MgO3Si post-perovskite (Cmcm, No. 63) (uniaxially strained by -1% along [010]) was studied in r2SCAN+D4, where its atomic volume equals 8.0 Å^3/atom. Measurements on unstrained MgO3Si (Pbca) find a volume of 10.39 Å³/atom (diffraction).